CdZnSSe in Pmm2; PBE0; calculated energy gap: 2.7 eV [measured: Cd0.5Zn0.5S0.5Se0.5 (wurtzite, P63mc): band gap = 2.43 eV (film, 300 K, optical transmission)]
Cu3Au-type Mn3Ge, (111) biaxial strain, ε∥ = +1.6%, ε⊥ = 0; GAM; calculated energy gap: 0.0 eV [measured: unstrained Mn3Ge (phase not stated): band gap = 0 eV (a metal, no gap)]
triclinic C10H12N2O8Te2 in P-1; HSE06+D3; calculated energy gap: 4.3 eV
Sr3Mg2P4 in C2/m, -1% biaxial strain in the (100) plane; HSE06; calculated energy gap: 0.5 eV
monoclinic C16H28CuN2O2 in C2/c, ε_biax = -1.5% in the (100) plane; r2SCAN+D3(BJ); calculated energy gap: 1.2 eV
rocksaline MoMgN2, uniaxial strain ε = +1% along [11-20]; HSE06; calculated energy gap: 1.2 eV
orthorhombic AlPdLu in Pnma, uniaxial strain ε = +1.5% along [001]; PBEsol; calculated energy gap: 0.0 eV
trigonal AlGa2N3 in P3m1, ε_biax = -1% in the (0001) plane; evGW0@r2SCAN; calculated energy gap: 4.3 eV [measured: AlGa2N3 (alloy, P63mc): band gap = 4.09 eV (film, photoluminescence peak)]
trigonal PbMoO2 in P3m1; HSE06; calculated energy gap: 0.0 eV
rhombohedral Ta2HfSi2C5 in R3m; r2SCAN; calculated energy gap: 0.0 eV
cubic YbCsF3 in Pm-3m; HSE06 (remark: 4f levels left out); calculated energy gap: 9.5 eV
Ga2Ge2Te7 in C2/m, on the lattice of Sc2Ge2Te7; PBEsol; calculated energy gap: 0.0 eV
hexagonal Ir3Mo in P6_3/mmc; HSE03; calculated energy gap: 0.0 eV
tetragonal Ga4Au3PdBa2 in P-4m2; HSE12s; calculated energy gap: 0.0 eV
triclinic C26H8Br2F14N2O4 in P-1, 1 GPa; HSE06+D3; calculated energy gap: 2.5 eV
rhombohedral Ag3GeF7 in R3m, uniaxial strain ε = +3% along [11-20]; HSE06; calculated energy gap: 2.6 eV
monoclinic C2H5N3O3 in Cc, 4 GPa; HSE06+D3(BJ); calculated energy gap: 4.6 eV
rhombohedral Bi2ScKO6 in R3; revPBE0; calculated energy gap: 2.0 eV
Al7N2P2As3 in Cm; r2SCAN+rVV10; calculated energy gap: 1.2 eV
monoclinic Ag5V in P2/m; r2SCAN; calculated energy gap: 0.0 eV
tetragonal Al3Cu8CoTi4 in P4/mmm, ε_biax = -0.8% in the (001) plane; HISS; calculated energy gap: 0.0 eV
cubic WCrPb2O6 in Fm-3m, +1.6% strain along the [110] axis, no transverse cell relaxation; HSE06; calculated energy gap: 0.0 eV
tetragonal Ni5Pt2Co in I4/mmm, uniaxial strain ε = -1.5% along [001]; LDA; calculated energy gap: 0.0 eV
cubic Kr in Fm-3m, ε_biax = +1% in the (111) plane; r2SCAN+D3(BJ); calculated energy gap: 8.0 eV [measured: unstrained Kr (solid, Fm-3m): band gap = 11.7 eV (from Wannier series limit, n=2 and 3 lines, optical exciton series)]